Simulation summary

r2SCAN meta-GGA predicts that the Mg4SiS6(11-1) surface (space group Cc) has a surface energy σ of 0.51 J/m^2.

r2SCAN meta-GGA gives TaAlB (space group Cmcm) a mass density of 9.73 g/cm3, a decomposition energy (negative if stable) of 58 meV per atom, an atomisation energy per atom of 6.46 eV/atom and a density of states at the Fermi level of 0.32 per eV per atom.

r2SCAN+U+rVV10 predicts that GdV2O4 (space group Fddd) has a volume of 11.4 Å³/atom.

r2SCAN meta-GGA predicts that the LuThRh8B8(001) surface (space group P-4m2) has a r2SCAN molecular adsorption energy of CH4 of -0.24 eV.

r2SCAN meta-GGA predicts that the CaRhAu(011) surface (space group Imma) has a WF of 2.98 eV.

r2SCAN meta-GGA predicts that BaThPd2P2 (space group P-3m1) has an E_f of -1.30 eV/atom.

G0W0 from r2SCAN predicts that orthorhombic CrVO4 (space group Cmcm) (start: r²SCAN) has a G₀W₀(r²SCAN) bandgap of 3.11 eV, a minimum spin-conserving direct band gap (r2SCAN+G0W0) of 3.25 eV, a spin splitting of the conduction band edge (r2SCAN+G0W0) of 0.00 eV and an exchange splitting of the valence band maximum from G₀W₀ on top of r²SCAN of 0.00 eV. When CrVO4 (Cmcm) is measured, the band gap is 2.62 eV (orthorhombic CrVO4-type (phase III), powder, 300 K, optical absorption).

HSE06 hybrid DFT gives Tb3CoO6 (space group Cmc2_1) (remark: 4f levels left out) a theoretical band-gap energy of 3.26 eV.

r2SCAN meta-GGA gives the SrCu(110) surface (space group Pm-3m) (remark: on (110), N next to Sr, H to Cu and Sr) an Ea(NH3(g) dissociative adsorption, r2SCAN) of 0.07 eV, a dissociation barrier of adsorbed NH3 (r2SCAN) of 0.78 eV, a NH3 dissociation TS energy (r2SCAN) of 0.07 eV and a dissociative chemisorption energy of NH3 with fragments on neighbouring sites at the r²SCAN level of -1.59 eV.

the study of a defect (r2SCAN+rVV10, against HSE06's band edges) predicts that P_{i} in Ga7Te10 (space group R32) has a defect formation energy E_f (EF at midgap, most favorable chemical potentials) of 1.67 eV and a midgap interstitial formation energy E_form relative to the elemental phase of 1.31 eV.

r2SCAN meta-GGA predicts that BaSrZrNbO6 (space group P4mm) has an E_f of -3.32 eV/atom.

r2SCAN meta-GGA gives Er2MgCu2 (space group P4/mbm) (remark: 4f moments left out) a net magnetization of 0.00 μB per atom.